Simulation summary

r2SCAN run on Co2ZnSn in Fm-3m finished: lowest zone-center optical phonon frequency (negative if imaginary) = 182.6 1/cm
HSE06 run on Ba2Y2AgAuSe2Te4 in Amm2 finished: CBM effective mass = 0.51 mₑ
SevenNet-l3i5 (machine-learned potential) run on Cs3RbAg2P2 in Pm finished: lowest zone-center optical phonon frequency (negative if imaginary) = 29.89 1/cm
PBEsol run on Al5P2AsSb2 in R3m finished: CBM effective mass = 0.35 mₑ
HSE06 run on LiNbO3-type zinc metastannate, (11-20) in-plane biaxial strain of +2% finished: computed band gap E_g = 2.87 eV [experiment: unstrained ZnSnO3 (R3c): band gap 3.4 eV]
r2SCAN run on chalcopyrite GaAlN2, (001) in-plane biaxial strain of -1.5% finished: unit-cell edge length a = 4.368 Å, c = 9.014 Å, theoretical density = 4.818 g/cm3, ⟨d_NN⟩ = 1.895 Å, shortest center-to-vertex distance in the N coordination polyhedron = 1.878 Å, longest N–X distance (X = first-shell neighbor) = 1.946 Å
LDA run on rhombohedral magnesium zirconate in R-3c finished: volume per atom = 11.7 A^3/atom
HSE06 run on orthorhombic Mg3ZnO2S2 in Pmm2 finished: average distance between each Zn atom and its closest neighbour = 2.057 Å
r2SCAN run on anatase-type zirconia in I4_1/amd (remark: without LO-TO splitting) finished: highest phonon wavenumber at q = 0 (without LO–TO splitting) = 619 1/cm [experiment: ZrO2 (monoclinic, P21/c): highest zone-centre phonon 753 cm⁻¹ (powder, Raman spectroscopy)]
GFN1-xTB (tight binding) run on hexagonal silicon carbide in P-6m2, +1% uniaxial strain parallel to [11-20] finished: strain-induced change in total energy = 1.697 meV atom⁻¹, longitudinal stress in uniaxial tension (+) or compression (−) = 3.429 GPa
PBEsol run on tetragonal zirconium nickel phosphide (ZrNi2P2) in I4/mmm, (100) in-plane biaxial strain of -0.5% finished: volume per atom = 12.6 A^3/atom
r2SCAN run on orthorhombic iridium palladium silicide (IrPdSi2) in Pmn2_1 finished: intrinsic resistivity at 300 K = 48.1 μΩ-cm
PBEsol+DMFT run on tetragonal intermetallic MoRu2Al in P4/mmm finished: maximum long-time d-shell magnetic moment in the paramagnetic phase = 0.143 μ_B, largest instantaneous d-electron local moment = 1.780 μ_B, quasiparticle mass enhancement = 1.150
PBEsol+DMFT run on CaF2-type nickel disilicide finished: maximum long-time d-shell magnetic moment in the paramagnetic phase = 0.020 μ_B, largest instantaneous d-electron local moment = 0.971 μ_B, quasiparticle mass enhancement = 1.060
HSE06 run on rhombohedral Mg2Zn2S3Te in R3m, (0001) in-plane biaxial strain of +1.5% finished: lowest zone-center optical phonon frequency (negative if imaginary) = 36.78 1/cm
optB88-vdW run on trigonal copper thorium bromide (Cu2ThBr6) in P-31m (remark: doubtful) finished: hole eff. mass (directional harmonic avg.) = 1.815 mₑ
rVV10 run on trigonal TiZrSeTe3 in P3m1 finished: volume per atom = 28.9 A^3/atom
rSCAN run on triclinic aluminum gallium selenide (AlGa3Se6) in P1 finished: CBM effective mass = 0.21 mₑ
PET-OMAD-S (machine-learned potential) run on tetragonal Al4P2AsSb in P-42m finished: heat of formation = -0.38 eV atom⁻¹
r2SCAN run on monoclinic calcium niobium oxide (Ca3NbO4) in P2/c finished: lowest zone-center optical phonon frequency (negative if imaginary) = -113.3 1/cm
r2SCAN run on trigonal lanthanum hafnium niobium oxide (LaHfNbO6) in P-31c, (0001) in-plane biaxial strain of +0.5% finished: lowest zone-center optical phonon frequency (negative if imaginary) = 66.55 1/cm, mean clamped-ion dielectric constant = 4.319, mean long-wavelength refractive index = 2.078, n_e − n_o = -0.189
PET-OMat-S (machine-learned potential) run on IrNiSi2 in Pmn21 finished: shear modulus (VRH average) = 83.06 GPa, Hill-averaged Young's modulus = 216.8 GPa, isotropic Poisson ratio (VRH) = 0.305, speed of sound (longitudinal, polycrystalline) = 5.610 km s⁻¹, polycrystalline transverse sound velocity = 2.970 km s⁻¹, Debye temperature Θ_D from the average sound velocity = 414.7 K
HSEsol run on SrCaLi in P4/nmm (remark: without LO-TO splitting) finished: highest phonon wavenumber at q = 0 (without LO–TO splitting) = 246 1/cm
r2SCAN+rVV10 run on tetragonal Zn2InPN4 in I-4 (remark: doubtful) finished: hole eff. mass (directional harmonic avg.) = 0.989 mₑ